- Sr2HfS4 [#55]: PET-OMAD-S (machine-learned potential) volume 24.1 Å³ per atom
- SrTa4O11 [#182], at p = 8 GPa: DFT (r2SCAN) volume 12.7 Å³ per atom; vs measured: SrTa4O11 (P6322) at ambient pressure: volume 13.05 Å³/atom (295 K, diffraction)
- Hf2PdN [#63]: hybrid DFT (HSE06) volume 15.0 Å³ per atom
- Cu5Zn4In [#123]: hybrid DFT (HSE06) volume 13.8 Å³ per atom
- AuAlSnSe4 [#82]: DFT (PBEsol) volume 25.6 Å³ per atom
- YLuN2 [#164], at p = 16 GPa: MS1 volume 13.0 Å³ per atom
- Mn6Co7 [#166], at p = 4 GPa: MEAM (force field) volume 11.5 Å³ per atom
- LaMn12 [#139]: DFT (r2SCAN) (remark: doubtful) volume 16.3 Å³ per atom